Crystal & Space group & System & experimental value & Theory & Remark & Result \\
\hline
Mo$_3$AsP$_2$ & #155 & 58% unlike-species pairs, R32 ordering & - & DFT-PBEsol & - & average volume per atom 14.7 Å³ per atom \\
C2Br3N & Cmc21 & at 3 GPa & - & r²SCAN+D4 & - & m$_h$* (harmonic average over directions) 1.253 mₑ \\
Fe3CoNi12 & P4/mmm & - & - & EAM (force field) & - & compression modulus 165 GPa \\
Zr2FeAu & Pmc21 & - & - & DFT-r2SCAN & - & average volume per atom 18.4 Å³ per atom \\
InZnVF$_6$ & #149 & FM state & - & DFT (LDA) & - & average volume per atom 14.4 Å³ per atom \\
Ni$_3$In & #221 & - & - & PBEsol+DMFT & - & highest long-lived on-site d-electron moment in the paramagnetic (PM) phase 0.200 μB; instantaneous d-shell moment (maximum over sites) 1.000 μB; mass enhancement factor 1.904 \\
GaAl4N2P3 & R3m & -0.8% biaxial strain in the (10-10) plane & - & DFT-PBEsol & - & strain energy 1.320 meV per atom; direction-averaged in-plane stress σ$_{ip}$ (positive for tension) -1.663 GPa \\
ScOF & #59 & - & - & DSH & - & theoretical E$_g$ 8.51 eV \\
Rh & Fm-3m & -1.2% uniaxial strain along [111] & - & MEAM (force field) & - & strain energy 2.951 meV per atom; uniaxial stress (tension positive) -5.768 GPa \\
C$_{14}$H$_{12}$N$_2$Se$_4$ & #2 & external pressure of 2 GPa & - & rVV10 & - & average volume per atom 10.7 Å³ per atom \\
Hg$_3$Zn$_5$S$_7$Se & #156 & - & - & PET-MAD-S 1.6 (machine-learned potential) & - & enthalpy of formation -0.68 eV/atom \\
MgCd$_5$S$_3$Te$_3$ & #156 & in the unit cell of MgHg$_5$S$_3$Te$_3$ & - & optB88-vdW & doubtful: the gap is so narrow that the bands may be crossed or inverted & theoretical minimum direct band gap 0.118 eV \\
Ti$_2$HfS$_4$Se$_2$ & #8 & external pressure of 2 GPa & - & r²SCAN+D3(BJ) & - & theoretical E$_g$ 0.15 eV \\
Pt$_2$Cu$_3$ & #139 & - & - & DFT (LDA) & - & enthalpy of formation -0.10 eV/atom \\
NiPtAl$_2$ & #123 & +1.5% [100]/[001] shear strain & - & DFT-HSE06 & - & theoretical E$_g$ 0.00 eV \\
Rb$_2$LaInO$_4$ & #10 & - & - & DFT-r2SCAN & - & average distance from the In site to its 6 nearest neighbors 2.296 Å \\
PdAgCuS4 & Imma & at 3 GPa & - & DFT-PBEsol & doubtful: the average over energy may be far from the value at the Fermi level itself, and can even change the other way & N(E) within ~0.4 eV of E$_F$ 0.500 states/eV per atom \\
Sn$_2$ZrS$_4$Te$_2$ & #164 & external pressure of 8 GPa & - & HSEsol & - & theoretical E$_g$ 0.00 eV \\
CsVAs$_2$Se$_7$ & #5 & - & - & DFT-r2SCAN & - & theoretical E$_g$ 0.15 eV \\
Mn2IrCo2PdGa2 & P-4m2 & at 4 GPa & - & optB86b-vdW & - & N(E) within ~0.2 eV of E$_F$ 0.366 states/eV per atom; DOS spin polarization near E$_F$ 60.73 %; largest local spin magnetic moment μ$_{spin}$ 3.227 μB \\
BaAg$_2$AlSe$_4$ & #121 & - & - & PET-MAD-S 1.6 (machine-learned potential) & - & average volume per atom 26.1 Å³ per atom \\
Nb3Al4 & Immm & - & - & RPA@r²SCAN & - & enthalpy of formation -0.27 eV/atom \\
Sn$_2$FeTe$_2$F$_2$ & #115 & - & - & HSEsol & - & net magnetic moment μ 0.00 μ_B/atom \\
K5AgO2Te & P4/mmm & - & - & DFT-PBEsol & - & lowest Γ-point phonon frequency excluding acoustic modes (imaginary reported as negative) 64.67 1/cm; ε$_∞$ (isotropic average) 3.439; orientationally averaged refractive index in the long-wavelength limit 1.854 \\
Cu2SnS3 & P-3m1 & - & Cu2SnS3 (Cc): formation enthalpy -264 kJ/mol, or -0.456 eV per atom (from its formation enthalpy from sulphides) & DFT-PBEsol & - & enthalpy of formation -0.23 eV/atom \\
WSi$_3$C$_4$ & #160 & - & - & SevenNet-l3i5 (machine-learned potential) & - & VRH shear modulus G 91.61 GPa; Young's modulus E in the Hill approximation 241.5 GPa; stiffness matrix element C11 365.9 GPa; stiffness matrix element C12 146.3 GPa; stiffness matrix element C13 130.1 GPa; stiffness matrix element C33 452.3 GPa \\
SrCaPt$_2$O$_6$ & #12 & - & - & DFT-r2SCAN & - & VRH shear modulus G 77.19 GPa; Young's modulus E in the Hill approximation 200.2 GPa; Poisson's ratio (Voigt–Reuss–Hill average) 0.297; aggregate compressional wave velocity V$_P$ 5.596 km s⁻¹; isotropic aggregate V$_S$ 3.007 km s⁻¹ \\
MnTe & #194 & under biaxial strain of +1% in the (0001) plane & unstrained MnTe (NiAs type, P63/mmc): a = 4.12, c = 6.69 Å & DFT-PBEsol & doubtful & c lattice constant 6.185 Å \\
BaBi$_2$In$_2$O$_7$ & #155 & - & - & DFT-HSE06 & - & enthalpy of formation -1.56 eV/atom \\
CdIn$_3$Ir$_4$Rh$_4$Al$_4$ & #215 & - & - & SevenNet-0 (machine-learned potential) & - & average volume per atom 15.5 Å³ per atom \\
Zn$_3$HgSe$_4$ & #25 & - & - & DFT-PBEsol & without LO-TO splitting & top zone-centre optical mode 221 1/cm \\
MnN & I4/mmm & +2% biaxial strain in the (100) plane, other dimensions held & - & PBEsol+DMFT & - & highest long-lived on-site d-electron moment in the paramagnetic (PM) phase 3.569 μB; instantaneous d-shell moment (maximum over sites) 3.770 μB \\